Computed values

| Formula | Symmetry | Theory | Remark | Result | lab value |
|---|---|---|---|---|---|
| NaSbO₂ | No. 15 | HSE | - | volume 16.4 Å³ per atom | - |
| LiRhInAl | No. 216 | r²SCAN | - | formation energy -0.57 eV per atom | - |
| RaGaAl | No. 187 | GGA-PBEsol | - | formation energy -0.24 eV per atom | - |
| yellow-phase CsSnI3 | Pnma | r²SCAN+rVV10 | - | mean mass of the heavier carrier 1.07 mₑ | - |
| rock-salt HgO | Fm-3m | optB86b-vdW | - | formation energy -0.26 eV per atom | HgO (montroydite (red, orthorhombic), Pnma): formation enthalpy -90.83 kJ/mol, or -0.4707 eV/atom (298.15 K) |
| NaGe | No. 63 | r²SCAN | - | density 3.22 g/cm³; energy above competing phases 43 meV/atom; cohesive energy 2.65 eV/atom; states at Fermi level 0.26 per eV per atom | NaGe (monoclinic, P21/c): density 3.09 g/cm³ |
| AgTcO₄ | No. 31 | DD-r²SCANH with spin-orbit coupling | - | theoretical band gap 3.61 eV | - |
| CdSbS₂Br | No. 12 | r²SCAN+D4 | - | electron effective mass 0.44 electron masses | - |
| InGaN₂ | No. 33 | LDA | - | largest longitudinal piezoelectric stress coefficient 1.09 C/m²; largest longitudinal piezoelectric strain coefficient 5.2 pC/N; largest longitudinal piezoelectric voltage coefficient 42.8 mV m/N; largest piezoelectric shear coefficient 7.5 pC/N; hydrostatic piezoelectric coefficient 0.2 pC/N; largest coupling of a longitudinal thickness vibration 3.2 % | - |
| ScCuP₂ | No. 129 | r²SCAN+rVV10 | - | width of the hyperbolic range of photon energy 0.58 eV; chroma C* 4; lightness L* 74; redness a* 4; yellowness b* 0.00; least plasma energy over polarisations 1.60 eV | - |
| NaScRhH₆ | No. 216 | a learned potential, on a structure that the potential relaxed and DFT didn't | - | volume by a learned potential, on a structure that it relaxed and DFT didn't 8.42 Å³ per atom; formation energy by a learned potential, on a structure that it relaxed and DFT didn't -0.360 eV per atom; energy above rivals by a learned potential, on a structure that it relaxed and DFT didn't 71 meV per atom | - |
| Cs₂Sn₂S₅ | No. 215 | r²SCAN+rVV10 with independent particles and HSE06's gap, where absorption reaches 1 per μm | - | photon energy at which absorption reaches 1 per μm 3.34 eV | - |
| PbSb2O6-type MnSb₂O₆ | - | r²SCAN+U | - | magnetic moment 0.00 μB per atom | saturation moment per atom 0.5444 μB (powder, in a saturating field, 2.4 K, pulsed-field magnetisation up to 25 T) |
| Tm₂Hg₄Cd₂Zn | No. 12 | r²SCAN | - | formation energy -0.28 eV per atom | - |
| La₂MgTl | No. 225 | GGA-PBEsol | - | magnetic moment 0.00 μB per atom | - |
| La₃GaN | No. 167 | phonons alone in r²SCAN, at 300 K | - | mean free path of electrons at 300 K 3.8 nm | - |
| SrCa₂CdO₄ | No. 65 | r²SCAN | - | electron effective mass 0.35 electron masses | - |
| RbTlWO₄ | No. 12 | r²SCAN, of the electrons alone, at long wavelengths | - | refractive index 1.775; birefringence 0.115 | - |
| SO₂Cl₂ | No. 43 | r²SCAN+rVV10 | - | volume 20.7 Å³ per atom | - |
| LiTlMoO₄ | No. 146 | HSE | - | theoretical least direct gap 5.10 eV | - |
| HgZnCr2O8 | Pm | r²SCAN+rVV10 | - | formation energy -1.53 eV per atom | - |
| LaHoO₂Te | No. 107 | r²SCAN | 4f levels left out | theoretical band gap 1.99 eV | - |
| HgTl3Bi | I4mm | r²SCAN+rVV10 | - | mean linear thermal expansion at 300 K in the full quasi-harmonic approximation by r2SCAN 44.7 10⁻⁶/K; share of the other modes' expansion at 300 K that stiffening modes cancel, by r2SCAN 0.0 % | - |
| Na₂SrSbH | No. 51 | r²SCAN+rVV10 | - | mean mass of the heavier carrier 0.52 mₑ; contrast between the electrons' and the holes' directions 16.5 | - |
| GeP₄Br₄ | No. 216 | the Bethe-Salpeter equation (on r²SCAN's bands) | - | binding energy of the lowest singlet exciton by the Bethe-Salpeter equation 0.681 eV; height of the lowest singlet exciton above the lowest triplet 42.8 meV | - |
| YPdIn₂ | No. 63 | GGA-PBEsol | - | magnetic moment 0.00 μB per atom | - |
| Bi₂Ga₂Te₅ | No. 164 | HSE | - | theoretical band gap 0.77 eV | - |
| LiMoN2 | P63/mmc | r²SCAN | - | density 5.72 g/cm³; cohesive energy 4.84 eV/atom; states at Fermi level 0.626 per eV per atom | - |
| RbKSiO₃ | No. 4 | r²SCAN | - | density 3.33 g/cm³; cohesive energy 4.96 eV/atom | - |
| Tl₂Pd₃S₄ | No. 69 | r²SCAN | - | formation energy -0.46 eV per atom | - |
| LiTiNi2 | Fm-3m | r²SCAN, for the best-conducting or the mean polarisation | above a zero of ε1 at 1.50 eV that is too damped to count | energy of the lowest plasmon for the best-conducting or the mean polarisation 9.66 eV | - |
| Tc₂Al₂Ge | No. 156 | r²SCAN | - | largest atomic moment 0.55 μB; magnetisation 0.18 T; size of the spin polarisation at Fermi level 14 %; lead of parallel spins over the best other order 13.2 meV per magnetic atom | - |